Computed values

With r²SCAN, we obtain for triclinic HgZn₄Te₃S₂ [P1] a calculated band gap Eg of 1.31 eV.
With PBE0, we obtain for tetragonal cadmium zinc sulfide (CdZnS₂) [P-4m2] (under 1 GPa pressure) a calculated smallest direct gap of 3.170 eV.
Calculations on TiS [P63/mmc] with PBEsol yield a volume per atom of 14.3 Å³ per atom. Experiment gives it a volume of 15.18 Å³/atom (diffraction).
With HSE06, we obtain for CaGa6 [P4/mmm] a near-Fermi-level density of states (DOS, window half-width ≈ 0.2 eV) of 0.258 states/eV per atom.
With LDA, we obtain for ZrIrCoAl [F-43m] a formation enthalpy of -0.76 eV/atom.
With PET-OMAD-S (machine-learned potential), we obtain for LaAu3B [Pm-3m] a bulk modulus B of 116 GPa.
Calculations on RuPtO4 [Cmmm] (at 6 GPa) with HSE12s+SOC yield a volume per atom of 10.2 Å³ per atom.
With PBEsol, we obtain for tetragonal MgRhCu₂ intermetallic [P4/mmm] a volume per atom of 13.1 Å³ per atom.